Simulation summary

monoclinic SnTiS4 (space group P2/m), using the SnGeS4 cell parameters / LDA / theoretical band gap 0.00 eV
monoclinic Ga2AlBN4 (space group Cm) / HSE06 / theoretical band gap 3.11 eV
SiGeC4As8 (space group P-43m) / HSE06 / theoretical band gap 0.00 eV
tetragonal AlPO4 (space group I-4), (001) in-plane biaxial strain of -1.5% / optB88-vdW / theoretical band gap 5.81 eV [experiment: unstrained AlPO4 (phase not stated): optical gap = 8.1 eV]
orthorhombic GaAl2N3 (space group Immm), -0.8% strain applied along the [100] axis / PBEsol+D3(BJ) / theoretical band gap 2.64 eV [experiment: GaAl2N3 (alloy, P63mc): band gap = 4.87 eV (film, optical transmittance and reflectance)]
Al2AsSb (space group R3m), +1.6% biaxial strain in the (0001) plane / GGA-PBE / theoretical band gap 0.28 eV
monoclinic ordered ScGa0.5Al0.5Se3 (space group Cm) / r²SCAN / theoretical band gap 0.57 eV
cubic K2MgZrO4 (space group F-43m) / HSE06@PBE / theoretical band gap 3.40 eV